* 2H-SiGe, (0001) biaxial strain, ε = -2.4%: SevenNet-0 (machine-learned potential) cell volume per atom 21.4 Å^3/atom
* W (tungsten) (P6/mmm): AM05 (remark: doubtful: the cell is unstable against strain in DFT) stiffness matrix element C11 364.6 GPa, stiffness matrix element C12 357.9 GPa, stiffness matrix element C13 133.9 GPa, stiffness matrix element C33 708.4 GPa, stiffness matrix element C44 -88.36 GPa
* Y2O3 (yttrium oxide) (P-3m1), constrained to the La2O3 lattice: GGA-PBE theoretical minimum vertical band gap 3.373 eV; vs experiment: unstrained Y2O3 (Ia-3): band gap = 5.6 eV (approximate value)
* TaTiWC3 (I4mm): MS2 (remark: doubtful: it includes the strain energy of another functional's geometry) formation energy from the elements -0.45 eV per atom
* MgGeN2 (P3m1): GGA-PBEsol (remark: doubtful: the gap is so narrow that the bands may be inverted) harmonic mean of the directional hole effective masses 0.344 mₑ
* TaTiCo6 (P-6m2): PET-OMat-S (machine-learned potential) cell volume per atom 11.8 Å^3/atom
* PbAlGeH (P3m1): PET-OMAD-S (machine-learned potential) cell volume per atom 18.7 Å^3/atom
* Ta2VN3 (P-6m2): PET-MAD-S 1.6 (machine-learned potential) cell volume per atom 10.1 Å^3/atom
* Nb (Im-3m), at 3 GPa: PET-OMAD-S (machine-learned potential) isotropic aggregate V_P 4.590 km/s, speed of sound (shear waves, polycrystal) 1.622 km/s, Debye temperature Θ_D from the average sound velocity 212.6 K; vs experiment: Nb (Im-3m) at ambient pressure: transverse speed of sound = 2092 m/s, or 2.092 km/s (293 K), Debye temperature = 275 K (compiled low-temperature limit); Nb (bcc, Im-3m) at ambient pressure: longitudinal speed of sound = 5100 m/s (293 K)
* α-Ti (P63/mmc): GGA-PBEsol (remark: doubtful) room-temperature resistivity 52.0 uOhm cm; vs experiment: resistivity = 42 μΩ cm (α, hcp, 293 K)
* BeZnS2 (R3m), +1.5% [0001] uniaxial strain: GGA-PBEsol strain energy E_s 1.719 meV/atom, uniaxial stress (tension positive) 2.333 GPa
* Pd3Cu3Sn2 (P-6m2): GGA-PBEsol K_0 152 GPa
* PtCuAl2 (P-6m2): LDA (remark: doubtful) ⟨v_F⟩ 6.830 10⁵ m/s
* MoAl2 (P6/mmm): GGA-PBEsol (remark: without LO-TO splitting) ω_max(Γ) 420 cm^-1
* NiAs-type scandium monotelluride, +2.4% strain along the [0001] axis, no transverse cell relaxation: MACE-MPA-0 (machine-learned potential) (remark: without LO-TO splitting) ω_max(Γ) 161 cm^-1
* Al2InN3 (P-3m1), constrained to the Sc2InN3 lattice: GGA-PBEsol theoretical minimum vertical band gap 1.242 eV
* periclase (magnesium oxide), -0.8% [001] uniaxial strain: rev-vdW-DF2 cell volume per atom 9.5 Å^3/atom; vs experiment: unstrained MgO (Fm-3m): volume = 9.35 Å³/atom (300 K, diffraction)
* Heusler LiPd2Ge: PET-MAD-S 1.6 (machine-learned potential) (remark: without LO-TO splitting) ω_max(Γ) 392 cm^-1
* cubic lithium sulfide, -3% strain along the [111] axis, no transverse cell relaxation: LDA theoretical minimum vertical band gap 4.215 eV
* RhAl3 (Pm-3m): GGA-PBEsol direction-averaged Drude plasma frequency 5.679 eV, direction-averaged ρλ 12.32 10⁻¹⁶ Ω m², Hill-averaged Poisson ratio 0.341, isotropic aggregate V_P 6.353 km/s, speed of sound (shear waves, polycrystal) 3.119 km/s, Debye temperature Θ_D from the average sound velocity 430.8 K
* WGeTi (I4mm): GGA-PBEsol Debye temperature Θ_D from the average sound velocity 409.2 K
* TiSiC2 (P3m1): MACE-MPA-0 (machine-learned potential) wavenumber of the lowest-lying optical phonon at the Brillouin zone centre (negative if imaginary) 188.4 cm^-1
* Al4SbAs3 (I-42m): GFN1-xTB (tight binding) K_0 69 GPa
* W2RuCu (I4/mmm): r²SCAN stiffness matrix element C13 218.4 GPa, stiffness matrix element C33 407.2 GPa, stiffness matrix element C44 147.5 GPa, direction-averaged Drude plasma frequency 5.343 eV, intraband plasma frequency ω_p (E ∥ ab) 5.880 eV, ω_p ∥ c 4.060 eV